DFT results

At the PBEsol+DMFT level, cubic intermetallic ZrPtRuZn (No. 216) shows a maximum dynamically screened moment of a d shell in the paramagnetic state of 0.052 Bohr magnetons, a largest instantaneous d-shell magnetic moment of 1.412 Bohr magnetons and a quasiparticle mass enhancement 1/Z of 1.065.
At the MACE-MPA-0 (machine-learned potential) level, tetragonal Mg2LiInS4 (magnesium lithium indium sulfide) (No. 121) shows a bulk modulus B0 of 47 GPa.
According to TPSS, cubic intermetallic MnFe7 (No. 225) has an electronic DOS in a window of about ±0.2 eV centered on the Fermi energy of 1.068 states/eV per atom, a spin polarisation near the Fermi level of -65.11 % and a maximum local spin moment of 3.191 Bohr magnetons.
According to r2SCAN+rVV10, FeB (Cmcm) has a total magnetic moment per atom of 1.0 μ_B/atom. Measurements on FeB (Pnma) find a saturation moment per atom of 0.56 μB (extrapolated to 0 K).
At the DFT (PBEsol) level, chalcopyrite NaPN2 (I-42d) shows a V/N of 11 Å3/atom. When it is measured, the volume is 10.78 Å³/atom (diffraction).
At the QSGW level, Ti2CN4 (P-3m1) shows a computed band gap Eg of 2.3 eV.
At the PET-OMat-S (machine-learned potential) level, tetragonal CsNaMg2Sb2 (cesium sodium magnesium antimonide) (No. 99) shows a V/N of 35 Å3/atom.
At the DFT (PBEsol) level, monoclinic NaLi3Sr2O4 (sodium lithium strontium oxide) (No. 8) shows an electron effective mass m* of 0.44 m₀.
According to rVV10, PbBi2S4 (R-3m) (remark: without LO-TO splitting) has an ω_max(Γ) of 243 1/cm.
According to PET-MAD-S 1.6 (machine-learned potential), triclinic AgCaKSSe (No. 2) has an arithmetic mean of the Voigt and Reuss shear moduli of 9.18 GPa, a modulus of elasticity (Hill average) of 23.48 GPa, a νH of 0.280, a polycrystalline longitudinal sound velocity of 3.027 km/s, a transverse wave speed cT in a polycrystalline solid of 1.675 km/s and a Debye temperature from elastic constants of 178.3 K.
According to r2SCAN meta-GGA, rhombohedral Cr4Se5Te3 (No. 146) has a crystallographic density Dx of 6.386 g cm⁻³, a mean nearest-neighbour distance of 2.588 Å, a unit cell dimension a of 8.857 Å, a unit-cell edge length c of 11.32 Å, an avg. distance from Se to its 4 NNs of 2.662 Å and an avg. distance from Te to its 4 NNs of 2.748 Å.
At the HSE06 hybrid DFT level, orthorhombic HfWTi2Si4 (hafnium tungsten titanium silicide) (No. 25) (remark: doubtful: it includes the strain energy of another functional's geometry) shows a formation energy per atom of -0.3 eV/atom.
At the r2SCAN meta-GGA level, tetragonal CsZnAs (cesium zinc arsenide) (No. 129) shows a crystallographic density Dx of 5.244 g cm⁻³, a mean nearest-neighbour distance of 2.915 Å, a unit cell dimension a of 4.404 Å, a unit-cell edge length c of 8.923 Å and an average nearest-neighbor distance at the 4-coordinate Zn site of 2.614 Å.
According to r2SCAN meta-GGA, rhombohedral BaTiO3 (R3m) (-2.4% uniaxial strain along [1-100], other dimensions held) has a mean nearest-neighbour distance of 2.069 Å, a minimum first-shell coordination distance d_min of O of 1.890 Å and a maximum first-shell O–neighbour separation r_max of 1.917 Å.
According to r2SCAN meta-GGA, orthorhombic ZnCdTe2 (zinc cadmium telluride) (No. 31) has a crystallographic density Dx of 5.587 g cm⁻³, a mean nearest-neighbour distance of 2.712 Å, a unit cell dimension a of 4.483 Å, a cell parameter along the b axis of 7.878 Å, a unit-cell edge length c of 7.287 Å and an avg. distance from Zn to its 4 NNs of 2.683 Å.
At the HSEsol level, tetragonal Pt4Pd3Si (platinum palladium silicide) (No. 139) shows a V/N of 14 Å3/atom.
At the rev-vdW-DF2 level, LaRh3Al2 (P6/mmm) shows a lowest Γ-point phonon frequency excluding acoustic modes (imaginary reported as negative) of 29.57 1/cm.
According to HSE06 hybrid DFT, Pt6AuMn (Fm-3m) (remark: not the ground state) has a computed band gap Eg of 0.0 eV.
At the PET-MAD-S 1.6 (machine-learned potential) level, orthorhombic Cd3MgS2Te2 (No. 38) shows a Debye temperature from elastic constants of 193.5 K.
According to HSE06 hybrid DFT, orthorhombic HgPb3STe3 (No. 38) has a formation energy per atom of -0.4 eV/atom.
According to r2SCAN meta-GGA, hexagonal RbScO2 (rubidium scandium oxide) (No. 194) ([1-100] axis strained uniaxially by -1%) has an E_strain of 0.932 meV/atom and a tension-positive uniaxial stress of -2.054 GPa.
According to DFT (PBEsol), Ta3Mn3Ir3Al2Tl (Imm2) has a V/N of 14 Å3/atom.
According to MACE-MPA-0 (machine-learned potential), Hf3MoCN3 (Amm2) has a lowest Γ-point phonon frequency excluding acoustic modes (imaginary reported as negative) of 76.17 1/cm.
At the SevenNet-0+D3(BJ) (machine-learned potential) level, rhombohedral AcBrMgSi (No. 166) (at the lattice parameters of MgAcGeBr) shows a lowest Γ-point phonon frequency excluding acoustic modes (imaginary reported as negative) of 36.67 1/cm.